{"formula": "rutile tin(IV) oxide(100) surface", "sg": "P4₂/mnm", "case": "7.1 Å film", "xc": "PBEsol", "VBM depth below vacuum [eV]": 8.00, "measured": "SnO2 (rutile, P42/mnm): ionisation energy 8.5 eV"}
{"formula": "Pb₃SeTe₂(110) surface", "sg": "I4/mmm", "case": "12.7 Å film", "xc": "PBEsol", "VBM depth below vacuum [eV]": 4.58}
{"formula": "MgZnPI(11-20) surface", "sg": "P3m1", "case": "6.4 Å film", "xc": "PBEsol", "VBM depth below vacuum [eV]": 5.22}
{"formula": "Mg4ZnO5", "sg": "Immm", "case": "(010) surface, 6.3 Å film", "xc": "LDA", "VBM depth below vacuum [eV]": 5.11}
{"formula": "ordered AlP₀.₅As₀.₅(11-20) surface", "sg": "R3m", "case": "7.9 Å film", "xc": "r2SCAN", "VBM depth below vacuum [eV]": 5.83}
{"formula": "indium monoiodide (InI)", "sg": "Cmcm", "case": "(001) surface, 7.0 Å film", "xc": "HSE06@PBE", "VBM depth below vacuum [eV]": 5.69}
{"formula": "BaZrO₂(11-20) surface", "sg": "R3m", "case": "5.6 Å film", "xc": "RPBE", "VBM depth below vacuum [eV]": 1.99}
{"formula": "InAlN2", "sg": "P3m1", "case": "(11-20) surface, 6.7 Å film", "xc": "PBEsol+D3", "VBM depth below vacuum [eV]": 5.41}
{"formula": "1T-SnSSe", "case": "freestanding sheet, 1 layer", "xc": "r2SCAN+D3(BJ)", "remark": "doubtful", "VBM depth below vacuum [eV]": 6.30}
{"formula": "ordered InP₀.₇₅As₀.₂₅(010) surface", "sg": "Cm", "case": "10.5 Å film", "xc": "r2SCAN", "VBM depth below vacuum [eV]": 5.44}
{"formula": "ordered W₀.₅Mo₀.₅S₂", "case": "freestanding sheet", "xc": "PBE", "VBM depth below vacuum [eV]": 5.84}
{"formula": "silicon(IV) oxide (SiO₂)", "case": "slab cut parallel to the (001) plane, about 9 Å thick", "xc": "PBE+D4", "VBM depth below vacuum [eV]": 8.14}
{"formula": "ordered TiCl₁.₅Br₁.₅", "sg": "Cm", "case": "freestanding sheet, 1 layer", "xc": "PBE+D3(BJ)", "remark": "doubtful", "VBM depth below vacuum [eV]": 5.14}
{"formula": "CdHgSTe(11-20) surface", "sg": "P3m1", "case": "8.7 Å film", "xc": "RPBE", "VBM depth below vacuum [eV]": 5.24}
{"formula": "Ga₂AlAsSb₂(11-20) surface", "sg": "P3m1", "case": "4.2 Å film", "xc": "SCAN", "VBM depth below vacuum [eV]": 5.24}
{"formula": "BiSb₃Se₃Te₃", "sg": "Cm", "case": "freestanding sheet, 1 layer", "xc": "PBEsol+D3", "remark": "doubtful", "VBM depth below vacuum [eV]": 5.55}
{"formula": "SnGe₂SeTe₂(11-20) surface", "sg": "P3m1", "case": "6.3 Å film", "xc": "HSE06@PBE", "VBM depth below vacuum [eV]": 5.16}
{"formula": "Bi₂Te₂Se", "sg": "R-3m", "case": "freestanding sheet, 3 layers", "xc": "PBE+D4", "VBM depth below vacuum [eV]": 5.00}
{"formula": "ordered Sn₀.₅Si₀.₅O₂", "case": "slab cut parallel to the (010) plane, about 10 Å thick ({110} on the underlying tetragonal axes)", "xc": "WC", "VBM depth below vacuum [eV]": 7.09}
{"formula": "ordered HgS₀.₅Se₀.₅(11-20) surface", "sg": "P3m1", "case": "4.3 Å film", "xc": "HSEsol", "VBM depth below vacuum [eV]": 6.24}
{"formula": "aluminum orthotantalate (AlTaO₄)", "sg": "P2/c", "case": "(001) surface, 4.9 Å film", "xc": "PBEsol", "VBM depth below vacuum [eV]": 6.81}
{"formula": "W₃SeS₅", "case": "freestanding sheet", "xc": "optB88-vdW", "remark": "doubtful", "VBM depth below vacuum [eV]": 5.79}
{"formula": "HfSnO4", "sg": "P21/c", "case": "(010) surface, 7.2 Å film", "xc": "PBE", "VBM depth below vacuum [eV]": 7.70}
{"formula": "GaAl₃As₃Sb(010) surface", "sg": "Cm", "case": "8.1 Å film", "xc": "LDA", "VBM depth below vacuum [eV]": 5.30}